Calculated properties

| Compound | Symmetry | Case | Theory | Remark | Result | measured |
|---|---|---|---|---|---|---|
| In2SnN | P63/mmc | - | SG4 | - | density of states N(E) averaged over approximately EF ± 0.2 eV 0.456 states/eV per atom | - |
| PbCrS2 | P4/nmm | - | HSE06 hybrid DFT | - | magnetization M 1.0 μB/atom | - |
| laitakarite (Bi4Se3) | - | uniaxial strain ∥ [0001]: +1.2% | HSE06+D3(BJ) | - | E(ε) − E(0) 0.498 meV/atom; applied uniaxial stress (σ > 0 for tension) 0.444 GPa | - |
| GeSi12C | R3m | +1% biaxial strain in the (0001) plane | DFT (PBEsol) | - | density of states N(E) averaged over approximately EF ± 0.4 eV 0.071 states/eV per atom; E(ε) − E(0) 2.367 meV/atom; average of the two in-plane principal stresses (tension taken as positive) 2.028 GPa | - |
| ordered PbZn1.5Hg0.5Te3 | C2/m, #12 | - | PET-OMAD-S (machine-learned potential) | - | formation energy per atom -0.2 eV/atom | - |
| Al1 Na1 O2 | P6_3/mmc, #194 | lattice parameters set to AgAlO2 values | r2SCAN meta-GGA | - | me* 0.41 m₀ | - |
| Ba1 K1 P1 | F-43m, #216 | +2.4% (110) biaxial strain, out-of-plane dimension fixed | QSGW | - | theoretical bandgap energy 2.2 eV | - |
| As2 B2 N1 Sb1 | Imm2, #44 | - | r2SCAN+D3(BJ) | - | distance from B to its farthest first-shell neighbor 2.049 angstrom | - |
| Al2 Ta2 Ti1 W3 | Pm, #6 | - | DFT (PBEsol) | - | formation energy per atom -0.1 eV/atom | - |
| V4 W3 | I4/mmm, #139 | applied [110]–[001] shear of +3.6% | PBEsol+DMFT | - | theoretical bandgap energy 0.0 eV | - |
| Ir2PtPd | P4/mmm | on the lattice of Ir2PtNi | r2SCAN+rVV10 | - | density of states N(E) averaged over approximately EF ± 0.2 eV 0.974 states/eV per atom; Fermi velocity averaged over the Fermi surface 4.642 10⁵ m/s | - |
| C16H10CdN4O2 | P-1 | - | HSE06+D3(BJ) | - | formation energy per atom -0.1 eV/atom | - |
| Li2Ni3As | R-3m | - | HSE06 hybrid DFT | - | theoretical bandgap energy 0.0 eV | - |
| Co5 Ni3 | Cmmm, #65 | uniaxial strain ∥ [100]: +0.75% | DFT (PBEsol) | - | magnetization M 1.2 μB/atom | - |
| B8 Cr1 W1 | Pmn2_1, #31 | - | r2SCAN-L | - | density of states N(E) averaged over approximately EF ± 0.4 eV 0.129 states/eV per atom | - |
| Ba2VO4 | I4/mmm | - | PET-OMat-S (machine-learned potential) | - | atomic volume 16 Å3/atom | - |
| Co4 Cu1 In1 | F-43m, #216 | moments at tetrahedral angles | DFT-LDA | - | magnetization M 0.0 μB/atom | - |
| CuInSe2 | R-3m | -1.5% biaxial strain in the (0001) plane | MACE-MPA-0 (machine-learned potential) | - | atomic volume 20 Å3/atom | unstrained CuInSe2 (I-42d): volume = 24.24 Å³/atom (diffraction) |
| Ba2 Cd1 Sr1 Te4 | P2/m, #10 | - | HSE06 hybrid DFT | - | theoretical bandgap energy 1.6 eV | - |
| AlB2-type CrB2 | - | (0001)-plane biaxial strain: -1% | AM05 | doubtful | E(ε) − E(0) 2.631 meV/atom; average of the two in-plane principal stresses (tension taken as positive) -6.003 GPa | - |
| As1 K1 Sn1 | P6_3mc, #186 | (10-10)-plane biaxial strain: -1% | r2SCAN meta-GGA | - | c-axis lattice parameter 12.68 angstrom; crystallographic density Dx 4.126 g cm⁻³; mean NN distance 2.908 angstrom; shortest Sn–X distance (X in the first shell) 2.719 angstrom; distance from Sn to its farthest first-shell neighbor 2.733 angstrom; out-of-plane strain normal to (10-10) 0.573 % | unstrained As1 K1 Sn1 (P63mc): a = 4.1, c = 12.824 Å (298 K, powder XRD) |
| Ni1 Ta3 W2 | P4/mmm, #123 | - | DFT (PBEsol) | - | bulk modulus K 244 GPa | - |
| Na2Al2SeS3 | C2 | - | DFT (PBEsol) | - | bulk modulus K 34 GPa | - |
| Ge4 La5 | C2/m, #12 | - | HISS | - | density of states N(E) averaged over approximately EF ± 0.2 eV 0.452 states/eV per atom | - |